| Formula | Space group | Theory | Magnetic moment per atom [μB/atom] | observed |
|---|---|---|---|---|
| L12 Fe3Pt | Pm-3m | rVV10 | 2.1 | saturation moment per atom = 2.15 μB |